DFT results

Q: What does SevenNet-l3i5 (machine-learned potential) give for trigonal GaAl2N3 [P3m1]?
A: The E_f is -1.14 eV per atom.

Q: What does DFT (LDA) give for NaTl-type GaLi?
A: The E_f is -0.39 eV per atom.
In experiments on it, the formation enthalpy is -69 kJ/mol (by direct reaction calorimetry).

Task: estimate the MACE-MPA-0+D3(BJ) (machine-learned potential) result for LiBiO2 [P4mm].
Answer: E_f -1.63 eV per atom

Task: estimate the PBE+U result for orthorhombic Cr2SiO5 [Cmc2_1].
Answer: E_f -2.52 eV per atom

Task: estimate the DFT-PBEsol result for trigonal Mg3P2 [P-3m1].
Answer: E_f -0.65 eV per atom
In the lab, Mg3P2 (Ia-3) shows a formation enthalpy of -464.6 kJ/mol (298 K, relative to white phosphorus).

Task: estimate the SevenNet-l3i5 (machine-learned potential) result for tetragonal AlCo2Ti [P4/mmm].
Answer: E_f -0.60 eV per atom
Experiment gives AlCo2Ti (Fm-3m) a formation enthalpy of -220 kJ/mol (powder, 298 K, high-temperature direct synthesis calorimetry).

Q: What does r²SCAN+rVV10 give for beta-PbO (relaxed from Pca21) (remark: doubtful: it includes the strain energy of another functional's geometry)?
A: The E_f is -1.35 eV per atom.
As measured, it has a formation enthalpy of -217.3 kJ/mol (massicot, 298 K).

Q: What does PBE+D3(BJ) give for CdCu3S3Se [Amm2] (remark: doubtful: it includes the strain energy of another functional's geometry)?
A: The E_f is -0.22 eV per atom.

Q: What does r²SCAN+D3(BJ) give for hexagonal Ga4N3P [P-6m2]?
A: The E_f is 0.23 eV per atom.

Task: estimate the DFT-PBE result for rhombohedral NiFe6Ca3B2 [R-3m].
Answer: E_f -0.02 eV per atom

Task: estimate the DFT-PBEsol result for MgCu6O7 [C2/m].
Answer: E_f -0.82 eV per atom

Q: What does DFT-r2SCAN give for cubic GaLi3 [Fm-3m]?
A: The E_f is -0.22 eV per atom.